With B3LYP, we obtain for CdI2-type SiS<sub>2</sub> [P-3m1] (uniaxially strained by +2.25% along [11-20]) a calculated smallest direct gap of 3.361 eV. With GLLB-SC, we obtain for NBrCl [P-1] ((100)-plane biaxial strain: +2.4%) a calculated smallest direct gap of 3.490 eV. Calculations on ScIn<sub>3</sub>S<sub>6</sub> [R3] with HSE06 yield a calculated smallest direct gap of 2.457 eV. With LDA, we obtain for CsPbBr<sub>3</sub> [R-3c] ((0001)-plane biaxial strain: +1.5%) a calculated smallest direct gap of 1.469 eV. With vdW-DF-cx, we obtain for CaTiF<sub>6</sub> [Fm-3m] a calculated smallest direct gap of 4.830 eV. With DD-RSH-CAM, we obtain for SrLa2SnO6 [R-3] (-3% uniaxial strain along [11-20]) a calculated smallest direct gap of 7.199 eV. With HSE06, we obtain for KRbAg<sub>2</sub>O<sub>4</sub> [Amm2] (at p = 10 GPa) a calculated smallest direct gap of 2.646 eV. As measured, La2Se3 (I-43d) has a band gap of 2.3 eV. With HSE06, we obtain for La<sub>2</sub>Se<sub>3</sub> [R-3c] a calculated smallest direct gap of 3.240 eV. With LAK, we obtain for CdHg<sub>2</sub>Zn<sub>2</sub>S<sub>5</sub> [I-4m2] (in the CdHg<sub>2</sub>Zn<sub>2</sub>Se<sub>5</sub> lattice) a calculated smallest direct gap of 0.890 eV. Calculations on W3MoSe2Te6 [P3m1] (+1.2% uniaxial strain along [1-100]) with r²SCANh yield a calculated smallest direct gap of 0.575 eV. When CuInS2 (I-42d) at ambient pressure is measured, the band gap is 1.5 eV (optical absorption and thermoreflectance). With HSE06, we obtain for roquesite (CuInS<sub>2</sub>) (at p = 1.5 GPa) a calculated smallest direct gap of 1.279 eV. Measurements on CdSe (P63mc) find a band gap of 1.75 eV (n-type). With HSE06, we obtain for CdSe [R3m] a calculated smallest direct gap of 1.527 eV. Calculations on MgAgCl<sub>3</sub> [P-31m] with PBEsol yield a calculated smallest direct gap of 3.169 eV. Calculations on Ca<sub>2</sub>MgPAs [Cmc2<sub>1</sub>] ((010)-plane biaxial strain: +1.6%) with DD-PBE0 yield a calculated smallest direct gap of 2.248 eV. With HISS, we obtain for CaIn<sub>2</sub>SnO<sub>6</sub> [R3] (at p = 6 GPa) a calculated smallest direct gap of 4.800 eV. Calculations on Rb4AuCl3 [Cmmm] (on the lattice of Rb4AuBr3) with HSE06 yield a calculated smallest direct gap of 3.914 eV. Calculations on Na<sub>2</sub>CaMgAs<sub>2</sub> [P-4m2] with TPSSh yield a calculated smallest direct gap of 1.717 eV. With HSE06, we obtain for BeCdO2 [I-42d] a calculated smallest direct gap of 3.003 eV. With HSE06, we obtain for Be<sub>2</sub>Zn<sub>3</sub>Se<sub>4</sub>Te [Imm2] a calculated smallest direct gap of 2.455 eV. Calculations on CsSr2O6I [R-3] with r²SCAN yield a calculated smallest direct gap of 3.499 eV. With PBEsol, we obtain for LiCdTeI [R3m] (in the LiMgTeI lattice) a calculated smallest direct gap of 1.441 eV. With PBEsol, we obtain for Sc3InY2N6 [P3m1] a calculated smallest direct gap of 0.970 eV. Calculations on Ag2Zn2TeO6 [C2/m] (at 16 GPa) with TPSSh yield a calculated smallest direct gap of 1.274 eV. Calculations on YIn<sub>3</sub>GaN<sub>5</sub> [R3m] with PBEsol yield a calculated smallest direct gap of 0.305 eV.